Simulation summary

According to DFT (r2SCAN), La₂YLu₃O₉ (No. 156) has a theoretical width of the largest electronic gap close to EF of 4.271 eV and a theoretical HOMO-LUMO gap of 4.271 eV.
According to hybrid DFT (HSE06), chlorine incorporated on the selenium sublattice (Cl_{Se}) in TiSn₃S₆Se₂ (No. 166) (1 in every 4 substituted) has a theoretical width of the largest electronic gap close to EF of 1.096 eV and a theoretical HOMO-LUMO gap of 0.000 eV.
Experiment gives undoped SnB2O3F2 (P31m) a band gap of 5.1 eV (powder, UV-vis reflectance). At the HISS level, aluminum incorporated on the tin sublattice (Al_{Sn}) in SnB₂O₃F₂ (No. 157) (1 in every 8 substituted) shows a theoretical width of the largest electronic gap close to EF of 3.566 eV, a theoretical HOMO-LUMO gap of 3.566 eV, a total spin magnetic moment of the cell of 1 μ_B and a largest on-site spin moment of 0.198 μ_B.
Measurements on undoped ZrV2O7 (Pa-3) find an optical gap of 2.05 eV (ceramic, 298 K, UV-vis absorption). At the PBEsol+U level, antimony incorporated on the zirconium sublattice (Sb_{Zr}) in ZrV₂O₇ (No. 205) (1 in every 4 substituted) shows a theoretical width of the largest electronic gap close to EF of 2.360 eV and a theoretical HOMO-LUMO gap of 0.000 eV.
At the SCAN+rVV10 level, I substituting for Te in Sb2Se2Te (R-3m) (1 in 7) shows a theoretical width of the largest electronic gap close to EF of 0.439 eV and a theoretical HOMO-LUMO gap of 0.000 eV.
At the DFT (r2SCAN) level, a neutral vacant oxygen site (Va_{O}) in TiVO₃ (No. 161) (periodic cell with 40 atoms) shows a theoretical width of the largest electronic gap close to EF of 0.504 eV and a theoretical HOMO-LUMO gap of 0.504 eV.
According to hybrid DFT (HSE06), mercury incorporated on the cadmium sublattice (Hg_{Cd}) in Rb₂CaCdF₆ (No. 225) (1 in every 4 substituted) has a theoretical width of the largest electronic gap close to EF of 5.783 eV and a theoretical HOMO-LUMO gap of 5.783 eV.
According to SG4, MgP₄ (No. 2) has a theoretical width of the largest electronic gap close to EF of 0.298 eV and a theoretical HOMO-LUMO gap of 0.298 eV.
According to HSEsol, a neutral Cr-on-Y antisite in Y2CrMnO6 (P21/c) (40-atom cell) (remark: not the ground state) has a theoretical width of the largest electronic gap close to EF of 2.108 eV, a theoretical HOMO-LUMO gap of 2.108 eV, a total spin magnetic moment of the cell of 31 μ_B and a largest on-site spin moment of 3.481 μ_B.
According to revTPSS, ordered Ga₀.₇₅Al₀.₂₅P (No. 121) has a theoretical width of the largest electronic gap close to EF of 1.590 eV and a theoretical HOMO-LUMO gap of 1.590 eV.
According to hybrid DFT (HSE06), a neutral Ba vacancy (site 2 of 3) in Ba3MgTaNbO9 (P3m1) (30-atom cell) has a theoretical width of the largest electronic gap close to EF of 3.114 eV, a theoretical HOMO-LUMO gap of 0.000 eV, a total spin magnetic moment of the cell of 2 μ_B and a largest on-site spin moment of 0.452 μ_B.
According to hybrid DFT (HSE06), tin incorporated on the phosphorus sublattice (Sn_{P}) (4-fold site) in CsCd₄P₃ (No. 123) (1 in every 12 substituted) (remark: doubtful: the cells may be in different spin or electronic states, so their differences needn't come from the stated change) has a theoretical width of the largest electronic gap close to EF of 0.534 eV.
At the hybrid DFT (HSE06) level, carbon incorporated on the nitrogen sublattice (C_{N}) (site 5 of 7) in Al₅B₂N₇ (No. 160) (3.57% C doping) shows a theoretical width of the largest electronic gap close to EF of 2.516 eV, a theoretical HOMO-LUMO gap of 0.000 eV, a total spin magnetic moment of the cell of 1 μ_B and a largest on-site spin moment of 0.313 μ_B.
At the hybrid DFT (HSE06) level, a neutral vacant selenium site (Va_{Se}) (site 2 of 2) in Zn₈S₄Se₃Te (No. 25) (periodic cell with 32 atoms) shows a theoretical width of the largest electronic gap close to EF of 1.995 eV and a theoretical HOMO-LUMO gap of 1.995 eV.
At the hybrid DFT (HSE06) level, indium incorporated on the tin sublattice (In_{Sn}) in MgCd₃Sn₂O₈ (No. 44) (1 in every 4 substituted) shows a theoretical width of the largest electronic gap close to EF of 1.678 eV, a theoretical HOMO-LUMO gap of 0.000 eV, a total spin magnetic moment of the cell of 1 μ_B and a largest on-site spin moment of 0.198 μ_B.
In experiments on TiO2 (P42/mnm), the band gap is 3.1 eV (rutile, nominal reported gap). According to r2SCAN+D3(BJ), rutile TiO2 (P42/mnm) has a theoretical width of the largest electronic gap close to EF of 2.228 eV and a theoretical HOMO-LUMO gap of 2.228 eV.